Simulation summary

* fluorite-type LaH2 (Fm-3m): r2SCAN meta-GGA maximum phonon frequency ω_max at the Gamma point (no NAC) 962 cm-1, wavenumber of the softest optical phonon 808 cm-1, ν(H) for oscillation in unison with its own images 886 cm-1
* monoclinic SrP3 (No. 12): r2SCAN meta-GGA maximum phonon frequency ω_max at the Gamma point (no NAC) 441 cm-1, wavenumber of the softest optical phonon 67 cm-1, ν(Sr) for oscillation in unison with its own images 117 cm-1
* hexagonal LaNiSnH2 (No. 194): r2SCAN meta-GGA maximum phonon frequency ω_max at the Gamma point (no NAC) 1485 cm-1, wavenumber of the softest optical phonon 89 cm-1, ν(H) for oscillation in unison with its own images 985 cm-1
* monoclinic NaGaS2 (No. 15), window: 120 400: r2SCAN meta-GGA maximum phonon frequency ω_max at the Gamma point (no NAC) 400 cm-1
* LiPaO3 (R3c): r2SCAN+rVV10 maximum phonon frequency ω_max at the Gamma point (no NAC) 755 cm-1, wavenumber of the most intense Raman band in the 120–400 cm⁻¹ region 303 cm-1, scattering efficiency S of the strongest band at Raman shifts from 120 to 400 cm⁻¹ 237.1 10⁻⁹ per cm and steradian, total Raman dS/dΩ (non-LO modes, 120–400 cm⁻¹) 278.7 10⁻⁹ per cm and steradian, peak area of the strongest Raman mode in the 120–400 cm⁻¹ region normalized to the area of the entire spectrum 48 %
* orthorhombic TaH (No. 66): r2SCAN meta-GGA maximum phonon frequency ω_max at the Gamma point (no NAC) 1467 cm-1, wavenumber of the softest optical phonon 76 cm-1, ν(H) for oscillation in unison with its own images 1328 cm-1
* tetragonal ThW2O8 (No. 87): r2SCAN meta-GGA maximum phonon frequency ω_max at the Gamma point (no NAC) 1016 cm-1, wavenumber of the most intense Raman band in the 700–1400 cm⁻¹ region 806 cm-1, scattering efficiency S of the strongest band at Raman shifts from 700 to 1400 cm⁻¹ 174.6 10⁻⁹ per cm and steradian, total Raman dS/dΩ (non-LO modes, 700–1400 cm⁻¹) 382.1 10⁻⁹ per cm and steradian, peak area of the strongest Raman mode in the 700–1400 cm⁻¹ region normalized to the area of the entire spectrum 27 %
* RaCO3 (Pmmn): r2SCAN meta-GGA maximum phonon frequency ω_max at the Gamma point (no NAC) 1440 cm-1, wavenumber of the most intense Raman band in the 120–400 cm⁻¹ region 143 cm-1, scattering efficiency S of the strongest band at Raman shifts from 120 to 400 cm⁻¹ 99.5 10⁻⁹ per cm and steradian, total Raman dS/dΩ (non-LO modes, 120–400 cm⁻¹) 125.8 10⁻⁹ per cm and steradian, peak area of the strongest Raman mode in the 120–400 cm⁻¹ region normalized to the area of the entire spectrum 51 %
* hexagonal La2O2S (No. 164): r2SCAN+rVV10 maximum phonon frequency ω_max at the Gamma point (no NAC) 411 cm-1, wavenumber of the most intense Raman band in the 120–400 cm⁻¹ region 350 cm-1, scattering efficiency S of the strongest band at Raman shifts from 120 to 400 cm⁻¹ 274.7 10⁻⁹ per cm and steradian, total Raman dS/dΩ (non-LO modes, 120–400 cm⁻¹) 467.5 10⁻⁹ per cm and steradian, peak area of the strongest Raman mode in the 120–400 cm⁻¹ region normalized to the area of the entire spectrum 51 %
* orthorhombic SnBrF (No. 62): r2SCAN+rVV10 maximum phonon frequency ω_max at the Gamma point (no NAC) 339 cm-1
* monoclinic AlI3 (No. 14): r2SCAN+rVV10 maximum phonon frequency ω_max at the Gamma point (no NAC) 408 cm-1, wavenumber of the most intense Raman band in the 120–400 cm⁻¹ region 146 cm-1, scattering efficiency S of the strongest band at Raman shifts from 120 to 400 cm⁻¹ 705.4 10⁻⁹ per cm and steradian, total Raman dS/dΩ (non-LO modes, 120–400 cm⁻¹) 758.3 10⁻⁹ per cm and steradian, peak area of the strongest Raman mode in the 120–400 cm⁻¹ region normalized to the area of the entire spectrum 34 %
* K2CO3 (P21/c): r2SCAN meta-GGA maximum phonon frequency ω_max at the Gamma point (no NAC) 1493 cm-1, wavenumber of the most intense Raman band in the 700–1400 cm⁻¹ region 1073 cm-1, scattering efficiency S of the strongest band at Raman shifts from 700 to 1400 cm⁻¹ 24.9 10⁻⁹ per cm and steradian, total Raman dS/dΩ (non-LO modes, 700–1400 cm⁻¹) 25.2 10⁻⁹ per cm and steradian, peak area of the strongest Raman mode in the 700–1400 cm⁻¹ region normalized to the area of the entire spectrum 24 %
* AlOBr (Pmmn): r2SCAN+rVV10 maximum phonon frequency ω_max at the Gamma point (no NAC) 793 cm-1, wavenumber of the most intense Raman band in the 120–400 cm⁻¹ region 166 cm-1, scattering efficiency S of the strongest band at Raman shifts from 120 to 400 cm⁻¹ 198.5 10⁻⁹ per cm and steradian, total Raman dS/dΩ (non-LO modes, 120–400 cm⁻¹) 199.6 10⁻⁹ per cm and steradian, peak area of the strongest Raman mode in the 120–400 cm⁻¹ region normalized to the area of the entire spectrum 73 %
* orthorhombic V2ReSi6 (No. 21): r2SCAN meta-GGA maximum phonon frequency ω_max at the Gamma point (no NAC) 452 cm-1, wavenumber of the softest optical phonon 176 cm-1, r.m.s. frequency √⟨ω²⟩ of the vibrational modes 316 cm-1
* aphthitalite (K3Na(SO4)2): r2SCAN meta-GGA maximum phonon frequency ω_max at the Gamma point (no NAC) 1208 cm-1, wavenumber of the most intense Raman band in the 700–1400 cm⁻¹ region 987 cm-1, scattering efficiency S of the strongest band at Raman shifts from 700 to 1400 cm⁻¹ 54.1 10⁻⁹ per cm and steradian, total Raman dS/dΩ (non-LO modes, 700–1400 cm⁻¹) 66.5 10⁻⁹ per cm and steradian, peak area of the strongest Raman mode in the 700–1400 cm⁻¹ region normalized to the area of the entire spectrum 55 %
* monoclinic KCO3 (No. 14): r2SCAN meta-GGA maximum phonon frequency ω_max at the Gamma point (no NAC) 1792 cm-1, wavenumber of the most intense Raman band in the 700–1400 cm⁻¹ region 838 cm-1, scattering efficiency S of the strongest band at Raman shifts from 700 to 1400 cm⁻¹ 138.7 10⁻⁹ per cm and steradian, total Raman dS/dΩ (non-LO modes, 700–1400 cm⁻¹) 354.3 10⁻⁹ per cm and steradian, peak area of the strongest Raman mode in the 700–1400 cm⁻¹ region normalized to the area of the entire spectrum 23 %
* tetragonal LiWH4 (No. 141): r2SCAN meta-GGA maximum phonon frequency ω_max at the Gamma point (no NAC) 1699 cm-1, wavenumber of the softest optical phonon -114 cm-1
* KCu3Te3 (Pm-3n): r2SCAN meta-GGA maximum phonon frequency ω_max at the Gamma point (no NAC) 220 cm-1, wavenumber of the softest optical phonon 41 cm-1, ν(K) for oscillation in unison with its own images 45 cm-1
* trigonal K2Al2Sb2O7 (No. 164): r2SCAN meta-GGA maximum phonon frequency ω_max at the Gamma point (no NAC) 1000 cm-1, wavenumber of the most intense Raman band in the 120–400 cm⁻¹ region 228 cm-1, scattering efficiency S of the strongest band at Raman shifts from 120 to 400 cm⁻¹ 34.0 10⁻⁹ per cm and steradian, total Raman dS/dΩ (non-LO modes, 120–400 cm⁻¹) 86.3 10⁻⁹ per cm and steradian, peak area of the strongest Raman mode in the 120–400 cm⁻¹ region normalized to the area of the entire spectrum 10 %
* alpha-BeCl2: r2SCAN+D3 maximum phonon frequency ω_max at the Gamma point (no NAC) 696 cm-1, ν (strongest Raman line) 339 cm-1, absolute Raman efficiency of the dominant line at wavenumbers greater than 50 cm⁻¹ 66.4 10⁻⁹ per cm and steradian, area of the strongest Raman peak normalized to the total area above 50 cm⁻¹ (LO phonons omitted) 51 %, combined scattering efficiency of all Raman peaks above 50 cm⁻¹ (longitudinal optical phonons omitted) 130.2 10⁻⁹ per cm and steradian
* orthorhombic Li3NbO4 (No. 42): r2SCAN+rVV10 maximum phonon frequency ω_max at the Gamma point (no NAC) 702 cm-1
* orthorhombic LaTh4Ni4 (No. 71): r2SCAN meta-GGA maximum phonon frequency ω_max at the Gamma point (no NAC) 168 cm-1, wavenumber of the softest optical phonon 22 cm-1, ν(La) for oscillation in unison with its own images 56 cm-1
* CrVO4-type InPO4 (No. 63): r2SCAN+rVV10 maximum phonon frequency ω_max at the Gamma point (no NAC) 1169 cm-1, wavenumber of the most intense Raman band in the 120–400 cm⁻¹ region 243 cm-1, scattering efficiency S of the strongest band at Raman shifts from 120 to 400 cm⁻¹ 49.6 10⁻⁹ per cm and steradian, total Raman dS/dΩ (non-LO modes, 120–400 cm⁻¹) 57.0 10⁻⁹ per cm and steradian, peak area of the strongest Raman mode in the 120–400 cm⁻¹ region normalized to the area of the entire spectrum 29 %
* tetragonal SrRh2Bi2 (No. 139): r2SCAN meta-GGA maximum phonon frequency ω_max at the Gamma point (no NAC) 170 cm-1, wavenumber of the softest optical phonon 28 cm-1, ν(Sr) for oscillation in unison with its own images 78 cm-1
* antiperovskite Mg3SbN: r2SCAN+rVV10 maximum phonon frequency ω_max at the Gamma point (no NAC) 465 cm-1, strongest IR peak wavenumber 465 cm-1, IR intensity ratio I_max/ΣI 56 %, band strength A of the most intense infrared absorption 2874 km/mol per formula unit, volume-normalised total infrared band strength 62.76 km/mol per Å³
* monoclinic LaTiVO6 (No. 8): r2SCAN meta-GGA maximum phonon frequency ω_max at the Gamma point (no NAC) 823 cm-1
* orthorhombic SnClF (No. 62): r2SCAN+rVV10 maximum phonon frequency ω_max at the Gamma point (no NAC) 359 cm-1, ν (strongest Raman line) 224 cm-1, absolute Raman efficiency of the dominant line at wavenumbers greater than 50 cm⁻¹ 629.6 10⁻⁹ per cm and steradian, combined scattering efficiency of all Raman peaks above 50 cm⁻¹ (longitudinal optical phonons omitted) 1419.4 10⁻⁹ per cm and steradian, area of the strongest Raman peak normalized to the total area above 50 cm⁻¹ (LO phonons omitted) 44 %
* cubic NaLiSr2H6 (No. 225): r2SCAN+rVV10 maximum phonon frequency ω_max at the Gamma point (no NAC) 1338 cm-1
* orthorhombic CsGaCl4 (No. 62): r2SCAN+rVV10 maximum phonon frequency ω_max at the Gamma point (no NAC) 398 cm-1, wavenumber of the most intense Raman band in the 120–400 cm⁻¹ region 350 cm-1, scattering efficiency S of the strongest band at Raman shifts from 120 to 400 cm⁻¹ 129.8 10⁻⁹ per cm and steradian, total Raman dS/dΩ (non-LO modes, 120–400 cm⁻¹) 290.6 10⁻⁹ per cm and steradian, peak area of the strongest Raman mode in the 120–400 cm⁻¹ region normalized to the area of the entire spectrum 38 %
* tetragonal LaRhGe3 (No. 107): r2SCAN meta-GGA maximum phonon frequency ω_max at the Gamma point (no NAC) 254 cm-1, wavenumber of the softest optical phonon 99 cm-1, ν(La) for oscillation in unison with its own images 98 cm-1 [observed: highest zone-centre phonon = 267.1 cm⁻¹ (body-centred tetragonal, non-centrosymmetric, single crystal, 10 K, Raman scattering)]
* rhombohedral BaTiO3: r2SCAN meta-GGA maximum phonon frequency ω_max at the Gamma point (no NAC) 541 cm-1, wavenumber of the most intense Raman band in the 120–400 cm⁻¹ region 303 cm-1, scattering efficiency S of the strongest band at Raman shifts from 120 to 400 cm⁻¹ 2410.0 10⁻⁹ per cm and steradian, total Raman dS/dΩ (non-LO modes, 120–400 cm⁻¹) 4581.1 10⁻⁹ per cm and steradian, peak area of the strongest Raman mode in the 120–400 cm⁻¹ region normalized to the area of the entire spectrum 41 % [observed: highest zone-centre phonon = 522 cm⁻¹ (single crystal, Raman scattering)]
* KGe2Br5 (I4/mcm): r2SCAN+rVV10 maximum phonon frequency ω_max at the Gamma point (no NAC) 232 cm-1